hexagonal NbSi2: calculated and measured properties

Lattice constant c
- calculated, DFT (PBE): 6.611 Å
- calculated, r2SCAN meta-GGA: 6.578 Å
- calculated, DFT (PBEsol): 6.568 Å
- lab: 6.592 Å (CrSi2 type)
- lab: 6.59 Å
- lab: 6.588 Å (CrSi2 type)
- lab: 6.576 Å (CrSi2 type (C40), X-ray diffraction)

Shear modulus
- calculated, DFT (PBEsol): 149.5 GPa
- calculated, PET-OMat-S (machine-learned potential): 122.8 GPa
- calculated, PET-OMAD-S (machine-learned potential): 118.8 GPa
- calculated, r2SCAN meta-GGA: 152 GPa
- calculated, DFT (PBE): 141 GPa
- lab: 153.2 GPa (single crystal, resonant ultrasound spectroscopy)

Density
- calculated, r2SCAN meta-GGA: 5.67 g/cm³
- calculated, DFT (PBEsol): 5.739 g/cm³
- calculated, DFT (PBE): 5.599 g/cm³
- lab: 5.69 g/cm³
- lab: 5.45 g/cm³ (hexagonal)
- lab: 5.659 g/cm³ (X-ray)
- lab: 5.65 g/cm³ (CrSi2 type, from lattice parameters)